[Stillinger-Weber (force field)] CdHgSeTe (space group P3m1): volume per atom = 30.9 Å³ per atom
[DFT-r2SCAN] ordered Mg0.4Cd0.6O (space group Imm2): volume per atom = 14.3 Å³ per atom
[r2SCAN+rVV10] BaGeO3 (space group R32): volume per atom = 13.9 Å³ per atom
[SevenNet-l3i5 (machine-learned potential)] CdSnO3 (space group C2/m): volume per atom = 14.5 Å³ per atom
[PET-MAD-S 1.6 (machine-learned potential)] B82 InNi2, 10 GPa: volume per atom = 12.8 Å³ per atom; vs lab value: InNi2 (P63/mmc) at ambient pressure: volume 13.56 Å³/atom (diffraction)
[DFT (LDA)] Sr2In2AlPb (space group P3m1), +3.6% uniaxial strain along [1-100]: volume per atom = 27.9 Å³ per atom
[PW91] CoPt (space group Pm-3m): volume per atom = 13.8 Å³ per atom; vs lab value: CoPt (P4/mmm): volume 13.34 Å³/atom (diffraction)
[GFN1-xTB (tight binding)] open-framework Si (Si24) (space group Cmcm), -1.5% equibiaxial strain in (100): volume per atom = 23.3 Å³ per atom; vs lab value: unstrained Si (Fd-3m): volume 20.02 Å³/atom (diffraction)
[PBE+D3(BJ)] SnWS4 (space group P-6m2), at 1 GPa: volume per atom = 19.0 Å³ per atom
[DFT-PBEsol] NdLiOS (space group P4/nmm): volume per atom = 16.0 Å³ per atom
[GFN1-xTB (tight binding)] 2H-CSi, -2% equibiaxial strain in (0001): volume per atom = 10.9 Å³ per atom; vs lab value: unstrained CSi (P63mc): volume 10.34 Å³/atom (diffraction)
[DFT-PBE] N6Nb5Ta (space group P-6m2), 20 GPa: volume per atom = 10.1 Å³ per atom
[DFT-PBEsol] Al3C5Hf3 (space group P63/mmc): volume per atom = 11.8 Å³ per atom
[PBE+D3(BJ)] F6KNaZn2 (space group Fm-3m), 12 GPa: volume per atom = 11.9 Å³ per atom
[DFT (LDA)] Cl6Cs2ScTl (space group Fm-3m), +0.8% equibiaxial strain in (001): volume per atom = 31.2 Å³ per atom
[DFT (LDA)] ordered Si0.5Ge0.5 (space group R-3m), +3% equibiaxial strain in (10-10): volume per atom = 21.8 Å³ per atom
[GFN1-xTB (tight binding)] NiSi (space group P63/mmc): volume per atom = 16.5 Å³ per atom; vs lab value: NiSi (Pnma): volume 12.10 Å³/atom (diffraction)
[DFT-PBE] ordered In0.25Al0.75 (space group Cmmm): volume per atom = 19.3 Å³ per atom
[rigid-ion Morse (force field)] CaO4Zn3 (space group Pm): volume per atom = 13.1 Å³ per atom
[BLYP] WC-type NV: volume per atom = 9.0 Å³ per atom; vs lab value: NV (Fm-3m): volume 8.82 Å³/atom (293 K, diffraction)
[PET-MAD-S 1.6 (machine-learned potential)] NbSi4TaZr2 (space group Pmmm): volume per atom = 17.0 Å³ per atom
[r2SCAN+D3(BJ)] SrSnBr4 (space group P4/nmm): volume per atom = 31.4 Å³ per atom
[WC] B2Ir2Zn (space group I4/mmm), -2.4% equibiaxial strain in (001): volume per atom = 10.8 Å³ per atom; vs lab value: unstrained B2Ir2Zn (I4/mmm): volume 11.08 Å³/atom (diffraction)
[PET-OMat-S (machine-learned potential)] AsCa3Sb (space group Pm-3m), -1.2% strain applied along the [110] axis: volume per atom = 33.0 Å³ per atom